Simulation summary

| compound | symmetry | system | method | remark | volume per atom [Å³ per atom] | expt. |
|---|---|---|---|---|---|---|
| NiAgIn$_4$ | P4/mmm | - | PBEsol | - | 21.2 | - |
| InSe | C2/m | +1.5% biaxial strain in the (100) plane | r2SCAN+rVV10 | doubtful: it relaxed to a cell whose proportions differ from the given one's by over 8% | 27.3 | - |
| rock-salt GaTe | - | - | optB88-vdW | - | 26.1 | GaTe (C2/m): volume 29.94 Å³/atom (diffraction) |
| cubic perovskite CsYbCl3 | Pm-3m | - | SevenNet-0 (machine-learned potential) | - | 32.0 | - |
| Na$_2$GaI$_3$ | Immm | - | PET-MAD-S 1.6 (machine-learned potential) | - | 34.1 | - |
| CaMgPH | R-3m | - | SevenNet-l3i5 (machine-learned potential) | - | 18.8 | - |
| ordered In$_{0.25}$Ga$_{0.5}$Al$_{0.25}$P | P-42m | - | r2SCAN | - | 21.6 | - |
| La$_2$CCl$_2$ | P-3m1 | - | SevenNet-l3i5+D3(BJ) (machine-learned potential) | - | 25.3 | - |
| ordered Sn$_{0.5}$Ge$_{0.5}$ | Imm2 | - | LDA | - | 27.2 | - |
| Ba$_2$Al$_3$Si | P-6m2 | - | PET-OMAD-S (machine-learned potential) | - | 28.5 | - |
| PbZrO3 | R-3 | - | r2SCAN | - | 17.5 | PbZrO3 (Pbam): volume 14.27 Å³/atom (100 K, diffraction) |
| MgBeGe2As4 | I-4 | - | PBEsol | - | 22.0 | - |